{"formula": "CaO4S", "sg": "#40", "case": "without spin polarization", "lab value": "CaO4S (anhydrite, Cmcm): formation enthalpy = -342.4 kcal/mol (298 K)", "xc": "r2SCAN meta-GGA", "ΔHf [eV atom⁻¹]": -2.37}
{"formula": "InSn2Br5", "sg": "I4/mcm", "xc": "HSE06 hybrid DFT", "calculated Eg^dir [eV]": 2.92}
{"formula": "Br4Cd2PtTe2", "sg": "#164", "xc": "r2SCAN meta-GGA", "average electron effective mass [m0]": 0.60}
{"formula": "ClCuSeTe", "sg": "#14", "xc": "r2SCAN+rVV10, averaged at 300 K", "avg. mh* [m0]": 2.26}
{"formula": "H6Ni2Tb", "sg": "#123", "xc": "r2SCAN, with a core hole", "site-averaged nickel 2p3/2 XPS binding energy calculated with a core hole [eV]": 852.65, "range of Ni 2p3/2 core-level binding energies across sites [eV]": 0.00}
{"formula": "LaBiO2Cl2", "sg": "P4mm", "xc": "r2SCAN meta-GGA", "density [g/cm3]": 6.49, "signed distance to the hull of all other phases (positive above) [meV atom⁻¹]": 12, "atomization energy per atom [eV atom⁻¹]": 4.87}
{"formula": "N2OScZr2", "sg": "#139", "xc": "the learned potential PET-MAD, at its own relaxed structure and not DFT's", "V0 (MLIP-relaxed structure) [Å³/atom]": 11.82, "formation energy ΔEf with structures relaxed and evaluated by a machine-learned interatomic potential [eV atom⁻¹]": -2.371, "MLIP energy above competing phases (MLIP-relaxed structures) [meV atom⁻¹]": 86}
{"formula": "HPd3Sc", "sg": "#221", "xc": "r2SCAN meta-GGA", "ρ(300 K) for 8 nm × 8 nm wire from r2SCAN [μΩ cm]": 63.7}
{"formula": "KPt2S3", "sg": "#166", "xc": "r2SCAN, of the electrons alone", "n": 2.747, "optical birefringence": 1.154}
{"formula": "BrClSr", "sg": "#189", "xc": "r2SCAN meta-GGA", "cell volume per atom [Å³/atom]": 27.5}
{"formula": "AlCuNiPt", "sg": "#47", "xc": "r2SCAN meta-GGA", "ΔHf [eV atom⁻¹]": -0.58}
{"formula": "BaLa2S5Zn", "sg": "#140", "xc": "r2SCAN meta-GGA", "ΔHf [eV atom⁻¹]": -2.18}
{"formula": "In3Sr2Tl3", "sg": "#187", "xc": "r2SCAN meta-GGA", "cell volume per atom [Å³/atom]": 29.5}
{"formula": "BeBr5NaPd", "sg": "#6", "xc": "r2SCAN+rVV10", "ΔHf [eV atom⁻¹]": -0.97}
{"formula": "Zr2Si3Te", "sg": "Cmcm", "xc": "r2SCAN meta-GGA", "electron-phonon resistivity at 300 K along the direction of highest conductivity [μΩ cm]": 23.28, "ratio of the resistivity along the least conductive direction to that along the most conductive": 10.37, "phonon contribution to the resistivity at 77 K (Ziman formula, r2SCAN meta-GGA) [μΩ cm]": 3.20, "temperature coefficient of the phonon-limited resistivity at 300 K in r2SCAN [% per K]": 0.403, "Drude mean free time of electrons at 300 K from the r2SCAN functional [fs]": 22.3, "intraband plasma energy at the r2SCAN level [eV]": 2.55}
{"formula": "AlFe2GeTc4", "sg": "#166", "xc": "GGA-PBE", "density [g/cm3]": 9.22, "signed distance to the hull of all other phases (positive above) [meV atom⁻¹]": 76, "atomization energy per atom [eV atom⁻¹]": 5.70, "N(EF) [per eV per atom]": 0.78}
{"formula": "NaCaBO3", "sg": "P213", "xc": "r2SCAN meta-GGA", "cell volume per atom [Å³/atom]": 14.5}
{"formula": "BrNZn2", "sg": "#33", "xc": "r2SCAN with independent particles and HSE06's gap, where absorption reaches 1 per μm", "absorption onset (α = 1 μm⁻¹) [eV]": 3.51}
{"formula": "BaCa2F2Ge", "sg": "#164", "xc": "DD-r2SCANH with spin-orbit coupling", "calculated band gap [eV]": 1.54}
{"formula": "BaS2Sn", "sg": "#14", "lab value": "volume = 28.57 Å³/atom (diffraction)", "xc": "r2SCAN+rVV10", "cell volume per atom [Å³/atom]": 28.0}
{"formula": "BNSc3", "sg": "#107", "xc": "r2SCAN meta-GGA", "total magnetic moment per atom [Bohr magnetons per atom]": 0.00}
{"formula": "O6PdSr2Ti", "sg": "#12", "xc": "r2SCAN meta-GGA", "ε_inf": 7.77, "lowest optical phonon frequency [cm-1]": 46, "highest optical phonon frequency for q → 0 including the nonanalytic term [cm-1]": 783, "maximum principal refractive index n_max": 2.80, "largest principal Born effective charge of Ti [e]": 8.83}
{"formula": "ordered Mg0.2Hg0.8", "sg": "#229", "xc": "GGA-PBEsol", "total magnetic moment per atom [Bohr magnetons per atom]": 0.00}
{"formula": "HgO5Te2", "sg": "#60", "xc": "r2SCAN with independent particles and HSE06's gap, at 589 nm", "birefringence at 589 nm (if below the direct band gap)": 0.025, "n at 589 nm (for ħω < direct Eg)": 2.15}
{"formula": "CeHgN2", "sg": "#166", "xc": "r2SCAN meta-GGA", "calculated band gap [eV]": 1.33}
{"formula": "O4PTl3", "sg": "#44", "xc": "r2SCAN+rVV10", "incompressibility [GPa]": 40}
{"formula": "Cu2K2S4Zr", "sg": "#12", "xc": "r2SCAN+rVV10", "ΔHf [eV atom⁻¹]": -1.31}
{"formula": "LiNSn", "sg": "#186", "xc": "r2SCAN+rVV10", "static k value": 17.1}
{"formula": "BiSc2", "sg": "#139", "xc": "GGA-PBE", "maximum local moment m_max [Bohr magnetons]": 0.40, "μ0M [T]": 0.11, "magnitude of the spin polarisation of the Fermi-level density of states [%]": 2, "magnetic energy difference ΔE = E_other − EFM (lowest-energy other order) [meV per magnetic atom]": 1}
{"formula": "Cu2PSe4", "sg": "#121", "xc": "GGA-PBEsol", "logarithmically averaged phonon energy ħω_log [meV]": 11.3, "clean-limit London penetration depth [nm]": 95, "intrinsic coherence length ξ0 [nm]": 76, "spread of SC gap Δ(k) over the FS [%]": 20, "electron–phonon coupling constant times mean square phonon energy [meV²]": 246}
{"formula": "BaGa2Rh3", "sg": "#191", "xc": "r2SCAN meta-GGA", "density [g/cm3]": 8.85, "signed distance to the hull of all other phases (positive above) [meV atom⁻¹]": -46, "atomization energy per atom [eV atom⁻¹]": 4.67, "N(EF) [per eV per atom]": 0.39}
{"formula": "Ge3SeTe2", "sg": "#156", "xc": "r2SCAN meta-GGA", "average electron effective mass [m0]": 0.21}